DFT results

BeCdSnO4 (P-421m); r²SCAN; V/N 12.7 Å^3/atom
Cu1 In1 Pd1 Ti1 (F-43m, #216); DFT-LDA; V/N 14.9 Å^3/atom
O3 Pb1 Zr1 (R-3, #148), +1.5% strain along [0001], no Poisson relaxation; r²SCAN; harmonic mean of the directional hole effective masses 0.807 m₀; strain-induced change in total energy -0.051 meV/atom; uniaxial stress (+ tensile, − compressive) 0.217 GPa
C5 Si3 W2 (Imm2, #44); r²SCAN; heat of formation 0.29 eV per atom
Na2SnCl6 (Fm-3m); HSE06@PBE; calculated energy band gap 3.67 eV
AgBC4N4 (P-43m); DFT-LDA (remark: doubtful); harmonic mean of the directional hole effective masses 5.573 m₀
Mo5 Ni2 Ru3 (Cm, #8), at p = 10 GPa; HSE12s; V/N 13.2 Å^3/atom
Au1 O1 Se1 Y1 (Cmme, #67); SevenNet-l3i5 (machine-learned potential); softest optical mode frequency at q = 0 (negative if unstable) 28.00 cm⁻¹
Hg2 S1 Se3 Zn2 (P3m1, #156); GAM; heat of formation -0.27 eV per atom
Hf1 P1 Ti1 (P-62m, #189); rMS-RPBEl; density of states N(E) averaged over approximately E_F ± 0.2 eV 0.859 states/eV per atom
C10H10FeN4O10 (P-1, #2), at p = 1.5 GPa; r²SCAN; net magnetic moment μ 0.11 Bohr magnetons per atom
Pb3SiO (Pm-3m); MACE-MPA-0 (machine-learned potential) (remark: without LO-TO splitting); highest optical phonon frequency at Γ 113 cm⁻¹
O3 Pb1 Sr1 (Imma, #74), at the lattice parameters of SrPtO3; HSE; calculated E_g^dir 1.926 eV; vs observed: unstrained O3 Pb1 Sr1 (Pnma): band gap 1.76 eV (optical)
Ca2H3Br (P-3m1), +1.6% uniaxial strain along [0001]; r²SCAN; V/N 15.2 Å^3/atom
TaNbW2Co8 (P3m1), -4.5% uniaxial strain along [1-100], other dimensions held; WC; density of states N(E) averaged over approximately E_F ± 0.4 eV 1.406 states/eV per atom
Cu2HgSnS2Se2 (P1), at 2 GPa; HSE; calculated energy band gap 0.49 eV
Ag8 Au1 (I4/mmm, #139); r²SCAN; lattice parameter along the a axis 8.734 angstrom; cell parameter along the c axis 4.091 angstrom; volumetric mass density 11.28 g/cm³; nearest-neighbor distance averaged over all atoms 2.900 angstrom; shortest Ag–X distance (X in the first shell) 2.899 angstrom; longest Ag bond length in the first coordination shell 2.914 angstrom
Cu3InSb2 (Cmcm); GGA-PBEsol; heat of formation -0.02 eV per atom
Br1 Ni1 O3 Sr2 (P4/nmm, #129), at the lattice parameters of Sr2NiO3Cl; r²SCAN; elastic stiffness c13 62.85 GPa; elastic stiffness c33 94.93 GPa; elastic stiffness c44 52.23 GPa; maximum atom-resolved spin moment 0.933 Bohr magnetons; Poisson's ratio ν_H in the Hill approximation 0.263; polycrystalline longitudinal elastic wave velocity v_l 5.309 km/s
Mo1 O8 Sr1 V2 (C2/m, #12); MACE-MPA-0 (machine-learned potential); modulus of rigidity (Hill average) 27.75 GPa; Young's modulus (Voigt–Reuss–Hill average) 73.70 GPa; elastic stiffness c11 141.1 GPa; elastic stiffness c12 76.86 GPa; elastic stiffness c13 46.47 GPa; elastic stiffness c33 73.69 GPa
Ca1 F2 (Fm-3m, #225); MACE-MPA-0 (machine-learned potential); V/N 14.1 Å^3/atom; vs observed: volume 13.59 Å³/atom (diffraction)
C1 Sn1 (P6_3mc, #186); GGA-PBEsol; volumetric mass density 6.817 g/cm³; nearest-neighbor distance averaged over all atoms 2.178 angstrom; lattice parameter along the a axis 3.556 angstrom; cell parameter along the c axis 11.63 angstrom; shortest interatomic distance involving Sn 2.177 angstrom
Mg1 Pb1 S1 Se1 (P-6m2, #187), +1.6% (0001) biaxial strain, out-of-plane dimension fixed; GGA-PBEsol (remark: without LO-TO splitting); highest optical phonon frequency at Γ 336 cm⁻¹
Ge4 S7 Sb2 (R-3m, #166), -3% strain along [1-100], no Poisson relaxation; r2SCAN+rVV10 (remark: doubtful: the gap is so narrow that the bands may be inverted); effective mass of electrons 0.25 m₀